1. defect chalcopyrite HgGa2Se4 (I-4): r²SCAN volume 26.1 Å³/atom
2. Er6Ga2Al (Immm): r2SCAN+rVV10 bulk modulus 62 GPa
3. YCu4Si2 (Cmmm): r2SCAN, with independent particles film's extinction coefficient k at 365 nm 2.39, film's refractive index n at 365 nm 2.35
4. Ca3Be2Ge4 (C2/m): r²SCAN volume 20.2 Å³/atom
5. ε-Fe5Al8: r2SCAN, with independent particles film's extinction coefficient k at 248 nm 2.86, film's refractive index n at 248 nm 2.42
6. NdMn2Si2 (I4/mmm): r²SCAN energy of formation -0.62 eV/atom
7. Sr2Sc2O5 (Pbam): r²SCAN net moment 0.00 μB/atom
8. 1T-HfS2: a thermal average over PBEsol's bands (fitted to HSE06's, with spin-orbit coupling) holes' conductivity mass on HSE06's bands 0.641 mₑ
9. B2 ScCd (Pm-3m): phonons alone in r2SCAN, at 300 K mean free path of electrons at 300 K in r2SCAN, with any correction for spin-orbit coupling 6.7 nm, phonon-limited resistivity at 300 K 18.29 μΩ cm
10. cubic BAs: G0W0 with spin-orbit coupling calculated band gap 2.00 eV; vs measured: band gap 1.83 eV (zincblende, single crystal, UV-Vis transmission)
11. Ho2Al3Si2 (C2/m): r²SCAN shear modulus 74 GPa, Young's modulus 176 GPa
12. ScMg2Zn (I4/mmm): phonons alone in PBEsol, at 300 K mean free path of electrons at 300 K 12.8 nm
13. B2 CaTe: PBE0 energy of formation -1.53 eV/atom; vs measured: CaTe (B1, Fm-3m): formation enthalpy -263.6 kJ/mol (298.15 K)
14. TiCuSiAs (P4/nmm): GGA-PBEsol volume 14.2 Å³/atom
15. full-Heusler Ni2HfSn: r²SCAN net moment 0.00 μB/atom
16. Mn6RuRh (P4/mmm): r2SCAN+DMFT at 600 K with a fixed double counting, paramagnetic, with an assumed rate for phonons resistivity at 600 K by DMFT 110 μΩ cm, paramagnet's Seebeck coefficient at 600 K by DMFT -2 μV/K
17. CdGa2GeAs4 (I-42m): r2SCAN+rVV10 net moment 0.00 μB/atom
18. HoRu2Si2 (I4/mmm): r2SCAN with the coupling to phonons Sommerfeld coefficient γ in r2SCAN, with any correction for spin-orbit coupling 6.23 mJ/(mol K²)
19. Sr7In3O2 (Cmmm): r²SCAN (remark: the magnetic order is undecided) largest atomic moment 0.10 μB, magnetisation 0.01 T, size of the spin polarisation at Fermi level 12 %
20. Ag2CdSiTe4 (I-42m): DD-RSH-CAM with spin-orbit coupling calculated band gap 1.09 eV
21. InAlSeS2 (Cmc2_1): HSE06 energy of formation -0.90 eV/atom
22. Li3PS4 (Pmn2_1): an optimally tuned hybrid (PBE-based) calculated excess of the least direct gap over the band gap, by the optimally tuned hybrid 0.00 eV, tuned share of exact exchange at short range 37.0 %, spread of the Wannier function that it's tuned on 3.12 Å²
23. monoclinic BaBiO3 (C2/m), (111) surface plane: r2SCAN+rVV10 surface energy 0.81 J/m2
24. 4H-SiC: r²SCAN volume 10.3 Å³/atom; vs measured: SiC (R3m): volume 10.36 Å³/atom (diffraction)
25. Mg2Ir2Ge (C2/c): r²SCAN root-mean-square Fermi velocity 3.64 10⁵ m/s, plasma frequency along a 1.50 eV, plasma frequency along b 1.47 eV, plasma frequency along c 2.06 eV
26. BaNi2Sc8O15 (Cmc2_1): r2SCAN+U bulk modulus 155 GPa
27. LiMnTiO4 (P4_322): r²SCAN (remark: without LO-TO splitting) top optical phonon 682 cm-1
28. Ag2GeS3 (P2_1/c): HSE06 calculated band gap 2.03 eV; vs measured: Ag2GeS3 (Cmc21): optical gap 2.04 eV (extrapolated as for an indirect gap, at an unstated temperature, by diffuse reflectance, on a polycrystalline sample)
29. cubic spinel ZnGa2O4, shells: O 2p Zn 3d: PBEsol-1/2 on O 2p and Zn 3d excess of the least direct gap over the band gap in PBEsol-1/2 on O 2p and Zn 3d 0.12 eV
30. Ti2GeN (P6_3/mmc): anisotropic Eliashberg theory in PBEsol superconducting temperature by anisotropic Eliashberg theory 0.7 K
31. Ti3Ni4Al2 (I4/mmm): r²SCAN shear modulus 55 GPa, Young's modulus 149 GPa
32. Ti2C (Fd-3m): anisotropic Eliashberg theory in r2SCAN superconducting temperature by anisotropic Eliashberg theory in r2SCAN 0.0 K